K1 Na2 Sb1 in Fm-3m, no. 225 by r2SCAN meta-GGA → formation energy -0.6 eV/atom
ordered ReS0.5Te1.5 in P-3m1, no. 164 by rVV10 → formation energy 0.2 eV/atom
Mo2 Ta1 in Cmme, no. 67 by r2SCAN meta-GGA → formation energy 0.0 eV/atom
Au1 La2 Sb1 in P4/mmm, no. 123 by r2SCAN meta-GGA → formation energy -1.0 eV/atom
Ag1 N2 Ti3 in P6_3/mmc, no. 194 by r2SCAN meta-GGA → formation energy -1.3 eV/atom
Cu3 O6 Sc1 Y2 in C2/m, no. 12 by r2SCAN+D3(BJ) (remark: doubtful: it includes the strain energy of another functional's geometry) → formation energy -2.6 eV/atom
Ba1 Ni3 in R-3m, no. 166 by RPA@r2SCAN (remark: doubtful: it includes the strain energy of another functional's geometry) → formation energy 0.1 eV/atom
ordered In0.5Ga0.5As0.5Sb0.5 in Pmn2_1, no. 31 by HSE06 hybrid DFT (remark: doubtful: it includes the strain energy of another functional's geometry) → formation energy -0.3 eV/atom
WNbC2 in Pmm2 by RPA@r2SCAN → formation energy -0.2 eV/atom
Ba1 Cu1 F3 in Pm-3m, no. 221 by PET-MAD-S 1.6 (machine-learned potential) → formation energy -2.8 eV/atom
Au2 Cu2 Sc1 Sn1 in Imm2, no. 44 by DFT (PBEsol) → formation energy -0.3 eV/atom
Sn6SSe3Te2 in Pmm2 by DFT-LDA (remark: doubtful: it includes the strain energy of another functional's geometry) → formation energy -0.3 eV/atom
Mo1 O6 Ta1 V2 in R3, no. 146 by vdW-DF-cx (remark: doubtful: it relaxed to a cell whose proportions differ from the given one's by over 8%) → formation energy -2.4 eV/atom
Co2Si (dicobalt silicide) in Fm-3m, no. 225 by r2SCAN meta-GGA → formation energy 0.0 eV/atom; vs observed: Co2Si (Pnma): formation enthalpy = -123 kJ/mol (give or take 0.021, at 298 K, by Knudsen effusion mass spectrometry)
Cd2SnSiAs4 in I-42m by PET-MAD-S 1.6 (machine-learned potential) → formation energy -0.2 eV/atom
Mg1 Pt2 Sc2 in Immm, no. 71 by DFT (PBEsol) → formation energy -1.0 eV/atom
Bi1 Lu1 O3 in R3c, no. 161 by DFT (PBEsol) → formation energy -2.4 eV/atom
LiGaO2 (lithium metagallate) in I-42d, no. 122 by DFT (PBEsol) → formation energy -2.1 eV/atom
ordered Cs0.2Rb0.8Cl in Immm, no. 71 by DFT (PBEsol) → formation energy -2.0 eV/atom
PtGe2 (platinum digermanide) in Fm-3m, no. 225 by WC → formation energy -0.3 eV/atom
Ba2 La2 O2 S1 Se2 in C2/m, no. 12 by r2SCAN+D3(BJ)-ATM (remark: doubtful: it includes the strain energy of another functional's geometry) → formation energy -2.9 eV/atom
Mo1 S3 Ta1 Te1 in P3m1, no. 156 by r2SCAN+D3(BJ) → formation energy -1.0 eV/atom
Cd1 Pb3 Se4 in C2/m, no. 12 by AM05 (remark: doubtful: it includes the strain energy of another functional's geometry) → formation energy -0.5 eV/atom
Bi2 In5 Sb1 Sn1 Te1 in P1, no. 1 by DFT-LDA (remark: doubtful: it includes the strain energy of another functional's geometry) → formation energy -0.1 eV/atom